Simulation summary

We ran an estimate of Ce³⁺'s light (PBEsol ΔSCF and a learned potential's force constants) on dicalcium silicate (Ca2SiO4) in Fddd and found that its estimated ΔE_Stokes(Ce³⁺) is 0.40 eV and its estimated FWHM of each of the two Ce³⁺ emission bands at room temperature is 257 meV.
When Ca2YF7 in C2 (site: Ca1) is calculated with an estimate of Ce³⁺'s light (PBEsol ΔSCF and a learned potential's force constants), the estimated ΔE_Stokes(Ce³⁺) is 0.17 eV and the estimated FWHM of each of the two Ce³⁺ emission bands at room temperature is 167 meV.